Computed values

Au₄MgGe (P6̄m2) was studied in SevenNet-l3i5 (machine-learned potential), where its average volume per atom equals 18.2 Å³ per atom.

Within PET-OMat-S (machine-learned potential), V₂Se₅ (I4/mmm) is found to have an average volume per atom of 35.4 Å³ per atom.

HfZrC₂ (R3̄m) ((0001) biaxial strain, ε = +1%) was studied in PET-MAD-S 1.6 (machine-learned potential), where its average volume per atom equals 13.0 Å³ per atom.

CsCl-type ZrOs was studied in SevenNet-0 (machine-learned potential), where its average volume per atom equals 17.9 Å³ per atom. Experimentally, it has a volume of 17.37 Å³/atom (diffraction).

Within DFT-LDA, Hg₂O (Pn3̄m) is found to have an average volume per atom of 21.8 Å³ per atom.

Within PET-OMat-S (machine-learned potential), Fe₃TeO₆ (R3) is found to have an average volume per atom of 11.8 Å³ per atom.

HfNbTi2O8 (Pmmm) (at 4 GPa) was studied in r²SCAN, where its average volume per atom equals 11.1 Å³ per atom.

Within GGA-PBEsol, MgZr2O5 (Cmcm) (+0.75% biaxial strain in the (001) plane) is found to have an average volume per atom of 13.5 Å³ per atom.

Within PBE+U, Au₄OS (P4̄3m) is found to have an average volume per atom of 21.7 Å³ per atom.

zinc-blende SiGe was studied in SCAN, where its average volume per atom equals 21.3 Å³ per atom.

Rb₂ZrF₆ (P3̄m1) was studied in GGA-PBE, where its average volume per atom equals 18.5 Å³ per atom. Experiment gives it a volume of 17.60 Å³/atom (diffraction).

SnSiO₄ (Pmma) (at a pressure of 6 GPa) was studied in PET-MAD-S 1.6 (machine-learned potential), where its average volume per atom equals 21.0 Å³ per atom.

Within GFN1-xTB (tight binding), GaN (uniaxial strain ∥ [112̄0]: +0.5%) is found to have an average volume per atom of 13.0 Å³ per atom. In the lab, unstrained GaN (P63mc) shows a volume of 11.52 Å³/atom (diffraction).

PbIrAs2 (R3m) (at 4 GPa) was studied in BLYP, where its average volume per atom equals 27.0 Å³ per atom.

WPb₂ (P6₂22) was studied in r²SCAN, where its average volume per atom equals 21.9 Å³ per atom.

SrSc2HfO6 (Imm2) was studied in GGA-PBEsol, where its average volume per atom equals 12.5 Å³ per atom.

Within GGA-PBEsol, Hg₂SSe (P3m1) (remark: doubtful) is found to have an average volume per atom of 27.3 Å³ per atom.

LiPS₃ (C2/m) (uniaxial strain ∥ [010]: +1%) was studied in SevenNet-l3i5+D3(BJ) (machine-learned potential), where its average volume per atom equals 19.6 Å³ per atom. As measured, unstrained LiPS3 (C2/m) has a volume of 20.67 Å³/atom (diffraction).

ScCdInO₄ (R3m) was studied in GGA-PBE, where its average volume per atom equals 14.2 Å³ per atom.

Bi3SbTe6 (R3m) (+1% biaxial strain in the (0001) plane) was studied in GFN1-xTB (tight binding), where its average volume per atom equals 30.4 Å³ per atom.

Cd5S3Se2 (R3m) (at 4 GPa) was studied in Stillinger-Weber (force field), where its average volume per atom equals 24.4 Å³ per atom.

GaBP₂ (P4̄m2) was studied in GGA-PBE, where its average volume per atom equals 15.9 Å³ per atom.

Within rVV10, romarchite (SnO) is found to have an average volume per atom of 18.7 Å³ per atom. Measurements on it find a volume of 17.48 Å³/atom (diffraction).

Within SevenNet-l3i5 (machine-learned potential), MoNb₂N₃ (P3̄m1) (remark: doubtful: it relaxed to a cell whose proportions differ from the given one's by over 8%) is found to have an average volume per atom of 10.7 Å³ per atom.